First-principles data

* Li2HgPbTe4 (space group I-42m): DFT (PBEsol) shear modulus (Hill average) 6.78 GPa, Young's modulus (Hill average) 18.74 GPa, elastic constant C11 36.70 GPa, elastic constant C12 26.83 GPa, elastic constant C13 21.58 GPa, elastic constant C33 28.81 GPa
* BF4H3O (space group #2), 3 GPa: r²SCAN+D4 volume 7.9 Å³ per atom [experimental value: BF4H3O (P-1) at ambient pressure: volume = 9.84 Å³/atom (diffraction)]
* AgAuK6O2 (space group #187): r²SCAN50 volume 33.2 Å³ per atom
* PdZn2 (space group #225), same cell size and shape as PdAl2: r²SCAN+SOC calculated band gap 0.00 eV
* Lu5O12ScW (space group #1): HSE06 hybrid DFT calculated band gap 4.45 eV
* AlCaMgPt2 (space group #119): HSE06 hybrid DFT density of states within about 0.2 eV of the Fermi level 0.348 states/eV per atom
* CuV (space group #221): HSE06 hybrid DFT calculated band gap 0.00 eV
* ZnS (zinc(II) sulfide) (space group #87): N12 mean electronic relative permittivity 4.680, long-wavelength refractive index (mean over directions) 2.163, birefringence (extraordinary less ordinary index) 0.035 [experimental value: ZnS (phase not stated): electronic permittivity = 5.13 (square of refractive index), refractive index = 2.26 (at 3000 nm); ZnS (wurtzite, P63mc): size of the birefringence = 0.004 (single crystal, at 1400 nm)]